Calculated properties

| crystal | symmetry | case | experiment | method | remark | result |
|---|---|---|---|---|---|---|
| TiSiC2 | R3m | uniaxial strain ∥ [0001]: +0.5% | - | WC | - | theoretical smallest direct gap 1.334 eV |
| LaNiCuSi (lanthanum nickel copper silicide) | P63mc | - | - | r²SCAN | - | formation energy -0.53 eV/atom |
| Zr-Ir-Bi compound ZrIrBi | F-43m | - | - | RPA@r2SCAN | - | formation energy -0.75 eV/atom |
| Zr-Ta-Ru-In compound Zr2TaRu6In3 | Cmmm | - | - | PET-OMAD-S (machine-learned potential) | - | formation energy -0.36 eV/atom |
| Cs2MgPbSe4 (cesium magnesium lead selenide) | I-42m | - | - | MS-B86bl | - | hole mass (harmonic mean over directions) 0.858 m_e |
| In3Ga2AlN6 (indium gallium aluminum nitride) | Pmm2 | - | - | r²SCAN | - | volume 13.2 Å³/atom |
| AgSbS | Pnma | - | - | PET-OMat-S (machine-learned potential) | - | bulk modulus 39 GPa |
| Mo3ZrS4Se2Te2 | P1 | - | - | LDA | doubtful: it includes the strain energy of another functional's geometry | formation energy -0.83 eV/atom |
| W-Ta-Al compound W5TaAl2 | P-4m2 | - | - | r²SCAN | - | density 15.32 g/cm³; mean distance to the nearest neighbour 2.571 Å; lattice constant a 5.005 Å; lattice constant c 4.993 Å; mean distance from the Ta site to its 14 nearest neighbours 2.908 Å |
| strontium molybdate | P21/m | - | - | HSE06 | - | theoretical band gap 5.53 eV |
| CuInSb (copper indium antimonide) | P4/nmm | in the unit cell of AuInSb | - | PBEsol | - | density of states within about 0.2 eV of the Fermi level 0.488 states/eV per atom; Drude plasma energy (mean over directions) 7.038 eV; resistivity times mean free path, ρλ (mean over directions) 11.09 10⁻¹⁶ Ω m²; resistivity times mean free path, ρλ (in the basal plane) 10.42 10⁻¹⁶ Ω m²; resistivity times mean free path, ρλ (along c) 12.70 10⁻¹⁶ Ω m² |
| ordered Mg0.5Zn0.5Se0.5Te0.5 | I212121 | at 8 GPa | - | PBEsol | - | theoretical smallest direct gap 1.598 eV |
| Cu3Au-type Ni3Pt | - | (110)-plane biaxial strain: -2% | unstrained Ni3Pt (Cu3Au type, Pm-3m): saturation moment per atom 0.415 μB (0 K, ordered state) | r2SCAN+SOC | - | net magnetic moment 0.68 μB/atom |
| ordered Cd0.25Zn0.75Te | R3m | - | - | r²SCAN | - | volume 30.2 Å³/atom |
| Mg-Zr-Zn compound Mg2ZrZn6 | P6/mmm | - | - | r2SCAN+D3(BJ)-ATM | - | formation energy -0.17 eV/atom |
| zinc-blende gallium nitride | F-43m | (001)-plane biaxial strain: -1.6% | unstrained GaN (P63mc): volume 11.52 Å³/atom (diffraction) | GFN1-xTB (tight binding) | - | volume 12.7 Å³/atom |
| Ga2C (gallium carbide) | P63/mmc | - | - | PBEsol+D3(BJ) | - | formation energy 0.47 eV/atom |
| Mn2RhB2 | Cmmm | +3% shear strain between [010] and [001] | - | SevenNet-0 (machine-learned potential) | without LO-TO splitting | highest zone-center phonon frequency 606 cm-1 |
| Hf-Zr-Al compound Hf2ZrAl | P4/mmm | - | - | PBEsol | - | theoretical band gap 0.00 eV |
| bcc SF6 | Im-3m | - | - | HSE06+D3 | - | theoretical band gap 9.32 eV |
| CuYGeS4 | I-4 | - | - | LDA | - | volume 19.5 Å³/atom |
| TaAu6Al | P4/mmm | - | - | r²SCAN | - | density of states within about 0.2 eV of the Fermi level 0.299 states/eV per atom |
| InGa2Sn | Fm-3m | - | - | PBEsol | - | volume 22.2 Å³/atom |
| wurtzite boron phosphide | P63mc | uniaxial strain ∥ [0001]: -3.6% | - | MACE-MPA-0 (machine-learned potential) | - | energy relative to the unstrained cell 17.06 meV/atom; uniaxial stress, positive in tension -12.98 GPa |